DFT results

## ordered GaSe0.5S0.5, 2D sheet, two monolayers in the same orientation, sulfur above gallium
DFT-LDA results
binding energy per unit area between the two layers: 0.144 J/m^2

## HfSnCl8 (P-1), 2 + 2 superlattice
DFT-LDA results
remark: doubtful: it includes the strain energy of another functional's geometry
heat of formation: -1.56 eV atom⁻¹

## CdF2, sheet, two layers, parallel, F over a deeper F
PBE+D3(BJ) results
ionization potential (IP): 8.76 eV

## monoclinic PtPdSi2 (P21/m)
DFT (PBEsol) results
theoretical energy gap: 0.00 eV

## monoclinic KTlPb2I6 (C2/m), 2:2 superlattice
DFT-LDA results
conduction-band effective mass: 0.33 m_0

## tetragonal MnNi3Al2Zn2 (P4/mmm), 4:4 superlattice
MACE-MPA-0 (machine-learned potential) results
C44: 111.0 GPa
VRH Poisson's ratio: 0.346
longitudinal wave speed cL in a polycrystal: 5.162 km s⁻¹
vt (polycrystal): 2.507 km s⁻¹
ΘD (elastic): 362.7 K

## rhombohedral In2Ga2SbAs3 (R3m)
DFT (PBE) results
lattice constant a: 4.300 Å
unit-cell edge length c: 42.45 Å
ρ: 5.243 g cm⁻³
⟨dNN⟩: 2.594 Å
mean In–neighbor distance (4 nearest neighbors): 2.702 Å

## TiAu (P-6m2), 1 + 1 superlattice
r2SCAN meta-GGA results
density of states N(E) averaged over approximately EF ± 0.4 eV: 0.749 states/eV per atom
spin polarization near the Fermi level: 18.21 %
highest spin moment of any atom: 0.747 μB
experiment: TiAu (orthorhombic Pmma): ordered moment = 0.15 μB (for Ti, neutron diffraction)

## NbSe2, sheet, two layers, turned 180°, Se over Se
PBE+D3(BJ) results
density of states N(E) averaged over approximately EF ± 0.2 eV: 0.890 states/eV per atom
binding energy per unit area between the two layers: 0.401 J/m^2

## ScBN2 (P3m1)
DFT (PBE) results
remark: doubtful
conduction-band effective mass: 0.97 m_0

## Ni2Cu2AlIn (P3m1), 2 + 2 superlattice
PET-OMat-S (machine-learned potential) results
heat of formation: 0.09 eV atom⁻¹

## monoclinic PdBrCl (P2/c), 2:2 superlattice
rev-vdW-DF2 results
heat of formation: -0.53 eV atom⁻¹